Computed values

PET-OMat-S (machine-learned potential) run on Ta₂Nb₂CN₃ (P4/mmm, tetragonal), at a pressure of 4 GPa finished: V/N = 10.9 Å³ per atom
PBEsol run on CdMg₃S₃Te (P3m1, trigonal) finished: CBM effective mass = 0.20 m_e
LDA run on BAs (P6₃/mmc, hexagonal), +3% equibiaxial strain in (0001) (remark: without LO-TO splitting) finished: top zone-centre optical mode = 753 1/cm; vs expt.: unstrained BAs (zinc blende, F-43m): highest zone-centre phonon = 697.7 cm⁻¹ (single crystal, Raman spectroscopy)
PBE run on L12 Ni₃Fe (Pm3̄m, cubic), +2% equibiaxial strain in (001) finished: V/N = 11.3 Å³ per atom; vs expt.: unstrained Ni3Fe (Pm-3m): volume = 11.14 Å³/atom (diffraction)